Calculations on In(Ge) (site 2 of 2) in Ge1 Si2 (P3m1) (1 out of 8) with HSEsol yield a calculated maximum bandgap in the neighbourhood of the Fermi energy of 0.583 eV and a calculated HOMO-LUMO gap of 0.000 eV.

Calculations on MgSiAs2O8 (Amm2) with optB88-vdW yield a calculated maximum bandgap in the neighbourhood of the Fermi energy of 2.286 eV and a calculated HOMO-LUMO gap of 2.286 eV.

With PBEsol, we obtain for S(i)^0 in beta-NaS (P6_3/mmc) (+1% biaxial strain in the (0001) plane, 32-atom supercell) a calculated maximum bandgap in the neighbourhood of the Fermi energy of 1.289 eV and a calculated HOMO-LUMO gap of 1.289 eV.

Calculations on Cd1 Hg1 I4 (P-4m2) with HSE06@PBE yield a calculated maximum bandgap in the neighbourhood of the Fermi energy of 2.366 eV and a calculated HOMO-LUMO gap of 2.366 eV.

Calculations on dolomite-type SrB2SnO6 with HSE06@PBE yield a calculated maximum bandgap in the neighbourhood of the Fermi energy of 5.766 eV and a calculated HOMO-LUMO gap of 5.766 eV.

With LDA, we obtain for a neutral Al-on-Bi antisite (site 2 of 2) in Bi2FeAlO6 (R3) (40-atom cell) (remark: not the ground state) a calculated maximum bandgap in the neighbourhood of the Fermi energy of 0.829 eV and a calculated HOMO-LUMO gap of 0.829 eV.

Calculations on AlGa3P4 (P-43m) with PBE0@PBE yield a calculated maximum bandgap in the neighbourhood of the Fermi energy of 2.885 eV and a calculated HOMO-LUMO gap of 2.885 eV.

With r²SCAN, we obtain for Sn(Sc) (site 1 of 3) in Ga1 N6 Sc5 (C2/m) (1 out of 10) a calculated maximum bandgap in the neighbourhood of the Fermi energy of 1.117 eV and a calculated HOMO-LUMO gap of 0.000 eV.

In experiments on undoped ZnTiO3 (R-3), the band gap is 3.1 eV. Calculations on Sb(Ti) in ecandrewsite (ZnTiO3) (1 out of 8) with PBE yield a calculated maximum bandgap in the neighbourhood of the Fermi energy of 2.963 eV and a calculated HOMO-LUMO gap of 0.046 eV.

With r²SCAN, we obtain for Ag substituting for Li (site 5 of 6) in KNaLi6Pb2O8 (P1) (1 in 12) a calculated maximum bandgap in the neighbourhood of the Fermi energy of 1.369 eV and a calculated HOMO-LUMO gap of 1.336 eV.

With PBE+D3, we obtain for a neutral As vacancy in B2SbAs (P-4m2) (32-atom cell) (remark: doubtful) a calculated maximum bandgap in the neighbourhood of the Fermi energy of 0.212 eV.

Experimentally, undoped HgBrI (alloy, Cmc21) has a band gap of 2.7 eV (approximate absorption edge from UV-vis diffuse reflectance). Calculations on Te substituting for Br in HgBrI (P-4m2) (25% Te) with r2SCAN+D4 yield a calculated maximum bandgap in the neighbourhood of the Fermi energy of 0.515 eV and a calculated HOMO-LUMO gap of 0.401 eV.

Calculations on I2 Mg1 O6 (P2_1) with HSE03 yield a calculated maximum bandgap in the neighbourhood of the Fermi energy of 4.537 eV and a calculated HOMO-LUMO gap of 4.537 eV.

When PbTe (Fm-3m) is measured, the band gap is 0.3 eV (298 K). Calculations on rock salt PbTe (Fm-3m) with rev-vdW-DF2 yield a calculated maximum bandgap in the neighbourhood of the Fermi energy of 0.698 eV and a calculated HOMO-LUMO gap of 0.698 eV.

With PW91, we obtain for Ge1 Mg2 O6 Sn1 (R3) a calculated maximum bandgap in the neighbourhood of the Fermi energy of 3.136 eV and a calculated HOMO-LUMO gap of 3.136 eV.

Calculations on Se1 Te1 W1 (Cm) with PBE+D3(BJ) yield a calculated maximum bandgap in the neighbourhood of the Fermi energy of 0.742 eV and a calculated HOMO-LUMO gap of 0.742 eV.

As measured, undoped BiSb3Te6 (alloy, R-3m) has a band gap of 0.17 eV (FTIR absorption edge). Calculations on a neutral Sb vacancy (site 2 of 3) in BiSb3Te6 (Cm) (30-atom cell) with PBEsol+D3 yield a calculated maximum bandgap in the neighbourhood of the Fermi energy of 0.353 eV and a calculated HOMO-LUMO gap of 0.000 eV.

In the lab, unstrained B1 N1 (hexagonal, P63/mmc) shows a band gap of 5.9 eV. Calculations on B1 N1 (Cmc2_1) (with +1.6% equibiaxial strain applied parallel to (11-20)) with PBE+D3(BJ) yield a calculated maximum bandgap in the neighbourhood of the Fermi energy of 5.136 eV and a calculated HOMO-LUMO gap of 5.136 eV.

With HSE06, we obtain for C5 Si4 Sn1 (R3m) a calculated maximum bandgap in the neighbourhood of the Fermi energy of 1.721 eV and a calculated HOMO-LUMO gap of 1.721 eV.

Measurements on ZnS (P63mc) find a band gap of 3.85 eV (4H). Calculations on 4H-ZnS (P6_3mc) with PBEsol yield a calculated maximum bandgap in the neighbourhood of the Fermi energy of 1.918 eV and a calculated HOMO-LUMO gap of 1.918 eV.

With HSE06, we obtain for Hg1 Se1 Te5 Zn5 (P3m1) a calculated maximum bandgap in the neighbourhood of the Fermi energy of 0.941 eV and a calculated HOMO-LUMO gap of 0.941 eV.

Calculations on Y(La)^0 in Al2 La1 O6 Y1 (R32) (40 atoms per supercell) with LDA yield a calculated maximum bandgap in the neighbourhood of the Fermi energy of 4.737 eV and a calculated HOMO-LUMO gap of 4.737 eV.

With HSE06@PBE, we obtain for Ba1 C2 N2 S2 (C2/c) a calculated maximum bandgap in the neighbourhood of the Fermi energy of 5.099 eV and a calculated HOMO-LUMO gap of 5.099 eV.

Calculations on Al(i)^0 in Al5 B1 P6 (Cm) (36 atoms per supercell) with SCAN (remark: doubtful) yield a calculated maximum bandgap in the neighbourhood of the Fermi energy of 0.342 eV.

With HSEsol, we obtain for Br substituting for Se (next to 3 Hf) in HfZrS2Se2 (P3m1) (1 in 8) a calculated maximum bandgap in the neighbourhood of the Fermi energy of 0.765 eV and a calculated HOMO-LUMO gap of 0.000 eV.

Calculations on W(Ta) (site 2 of 2) in Ca1 O8 Ta2 Zr1 (C2) (1 out of 4) with WC yield a calculated maximum bandgap in the neighbourhood of the Fermi energy of 2.674 eV and a calculated HOMO-LUMO gap of 0.000 eV.

Calculations on Sb(Zn) in defect chalcopyrite ZnGa2S4 (I-4) (1 out of 5) with HSE06@PBE yield a calculated maximum bandgap in the neighbourhood of the Fermi energy of 1.392 eV, a calculated HOMO-LUMO gap of 0.914 eV, a total spin moment ms of the cell of 1 μ_B and a maximum site-projected spin moment of 0.217 μ_B.

In experiments on As3 Ga4 P1 (alloy, F-43m), the band gap is 1.72 eV (film, photoluminescence). With HSE06@PBE, we obtain for Sb(P) in As3 Ga4 P1 (P-43m) (1 out of 4) a calculated maximum bandgap in the neighbourhood of the Fermi energy of 1.411 eV and a calculated HOMO-LUMO gap of 1.411 eV.

With LDA, we obtain for Zn substituting for Ga in InGaAl2O6 (R3) (1 in 4) a calculated maximum bandgap in the neighbourhood of the Fermi energy of 2.696 eV and a calculated HOMO-LUMO gap of 0.000 eV.

With r2SCAN+D3(BJ), we obtain for a neutral Sb vacancy (site 3 of 5) in BiSb5S4Te5 (P1) (30-atom cell) a calculated maximum bandgap in the neighbourhood of the Fermi energy of 0.389 eV and a calculated HOMO-LUMO gap of 0.000 eV.

As measured, Mo2 S3 Se1 (alloy, P63/mmc) has an optical gap of 1.79 eV (1 layer, photoluminescence). With LDA, we obtain for Te(Se) in Mo2 S3 Se1 (Pmm2) (1 out of 4) a calculated maximum bandgap in the neighbourhood of the Fermi energy of 0.665 eV and a calculated HOMO-LUMO gap of 0.665 eV.

With PBE+D3, we obtain for a sheet of P (+0.8% in-plane biaxial strain) a calculated maximum bandgap in the neighbourhood of the Fermi energy of 0.986 eV and a calculated HOMO-LUMO gap of 0.986 eV.